| crystal | symmetry | system | experiment | functional | theoretical widest gap near the Fermi level [eV] | theoretical gap between filled and empty levels [eV] |
|---|---|---|---|---|---|---|
| CaZrF₆ | Cmme | neutral vacant calcium site, 32-atom simulation cell | - | BEEF-vdW | 5.514 | 0.638 |
| Ba₃SiO | Imma | substitutional phosphorus on the oxygen site, 1-in-6 replacement | undoped Ba3SiO (orthorhombic inverse perovskite, Pnma): band gap = 0.62 eV (ceramic, 300 K, diffuse reflectance) | HSE06 | 0.586 | 0.000 |
| Y3BiO3 | P-1 | S substituting for O (site 3 of 3), 1 in 12 | - | DD-r²SCANH | 0.947 | 0.947 |
| ordered Mg₀.₅Cd₀.₂₅Zn₀.₂₅Se | Cm | - | - | HSE06 | 2.586 | 2.586 |